palladium gallium germanide (Pd8GaGe2) (No. 71), (001) facet, 11.6 Å thin film | HSE | calculated band gap 0.00 eV
WMoRh2 (Pmm2), neutral W vacancy, 32-atom cell, from the pure elements | r2SCAN+rVV10+SOC | formation energy 2.93 eV
In4AlGaAs2Sb4 (No. 21) | r²SCAN | density of states within about 0.4 eV of the Fermi level 0.389 states/eV per atom
intermetallic ZrNb2Mo (No. 123) | r²SCAN | density of states within about 0.2 eV of the Fermi level 1.161 states/eV per atom | mean Fermi velocity 4.332 10⁵ m/s
intermetallic MoNiCu2 (No. 99) | HSE | density of states within about 0.4 eV of the Fermi level 0.484 states/eV per atom
sodium calcium bismuth hydride (NaCa3Bi2H) (No. 71) | GGA-PBEsol (remark: without LO-TO splitting) | highest zone-center phonon 886 cm-1
Ga2Te5 (Cmc21), sheet, 1 layer | HISS | calculated band gap 1.66 eV [observed: Ga2Te5 (I4/m): smallest direct gap = 1.36 eV (film, optical absorption corrected for scattering)]
palladium nickel nitride (Pd2Ni6N) (No. 225), (111) facet, 12.7 Å thin film | GGA-PBEsol | calculated band gap 0.00 eV
Rb2VF2Cl4 (C2/m) | HSEsol | magnetic moment 0.11 μB/atom
Sc4IrPt2Zn (R-3m), neutral Pt-on-Ir antisite, 32-atom cell | r²SCAN | density of states within about 0.4 eV of the Fermi level 0.537 states/eV per atom
BaAgSb (I41md), (100) surface, 4.7 Å film | r²SCAN | ionization potential 2.43 eV
Ca4AuSnN2 (Amm2), (110) surface, 5.7 Å film | r2SCAN+D3(BJ) | ionization potential 2.72 eV
chromium gallium sulfide (CrGaS3) (No. 36) | vdW-DF2 | volume 21.2 Å³/atom
intermetallic Hf4NiAl (101) surface (No. 124), 4.1 Å thin film | GGA-PBEsol | density of states within about 0.2 eV of the Fermi level 1.081 states/eV per atom
CuAl4 (I4/mmm), (110) surface, 4.0 Å film | GGA-PBEsol (remark: doubtful) | density of states within about 0.2 eV of the Fermi level 0.545 states/eV per atom
CaIrGaAl (R3m), (11-20) surface, 4.3 Å film | DFT-LDA (remark: doubtful: it includes the strain energy of another functional's geometry) | surface energy 1.29 J/m2